Computed values

formula	space group	system	functional	remark	volume [Å³/atom]	observed
ordered AlP0.5Sb0.5	P3m1	-3% [11-20] uniaxial strain	PBE+D4	-	24.0	-
Mg2Mn2N	P4/mmm	+1.5% uniaxial strain along [100]	PET-OMat-S (machine-learned potential)	not the ground state	14.3	-
Zr3MoC4	C2/m	+3% [001] uniaxial strain	r²SCAN	-	12.5	-
Ag3Cu3Sn2	Pmm2	-2% biaxial strain parallel to (001)	LDA	-	15.4	-
WS2 (tungsten disulfide)	P63/mmc	-2.4% [11-20] uniaxial strain	GFN1-xTB (tight binding)	-	16.8	unstrained WS2 (P63/mmc): volume 17.68 Å³/atom (diffraction)
WMo4As4P	Cm	-	PET-MAD-S 1.6 (machine-learned potential)	-	15.8	-
CdMg2N2	P-3m1	-	PET-OMat-S (machine-learned potential)	-	13.0	-
hcp lanthanum	P63/mmc	-	PBEsol	-	34.6	La (Fm-3m): volume 37.13 Å³/atom (diffraction)
Al3B5N8	Pmm2	-	LDA	-	10.3	-
Ba4HgCdSn2	R-3m	-	r²SCAN	-	37.8	-
WMo2S6	Cm	+0.75% uniaxial strain along [010]	optB88-vdW	-	18.5	-
rock-salt TiN	Fm-3m	-	SCAN	-	9.5	volume 9.49 Å³/atom (diffraction)
WMoN2	Pmm2	-	SevenNet-0 (machine-learned potential)	-	10.4	-
In4Ga3As7	R3m	-	PET-OMat-S (machine-learned potential)	-	27.2	-
NaN3 (sodium azide)	C2/m	P = 3 GPa	rev-vdW-DF2	-	12.7	-
ZrTi2N3	P-3m1	P-3m1 order with 33% unlike pairs	PET-OMat-S (machine-learned potential)	-	10.5	-
Al2O3 (alumina)	R3m	-1.2% [0001] uniaxial strain	PBEsol	-	9.0	unstrained Al2O3 (R-3c): volume 8.48 Å³/atom (diffraction)
ordered ZnSe0.5Te0.5	P3m1	-	Stillinger-Weber (force field)	-	25.6	-
Hf6ZrN7	C2/m	-	PET-OMat-S (machine-learned potential)	-	11.7	-
TaSi4C3Ge2	P3m1	-	rev-vdW-DF2	-	14.0	-
Ti3AuC	Pm-3m	-	MACE-MPA-0 (machine-learned potential)	-	14.3	-
ordered HfS0.6Se1.4	P3m1	-	r2SCAN+rVV10	-	24.3	-
ZnSnO3	R3c	-3.6% biaxial strain in the (0001) plane	rev-vdW-DF2	-	11.3	-
SbTe	P63/mmc	initial structure: NiAs type	PET-OMAD-S (machine-learned potential)	-	29.2	-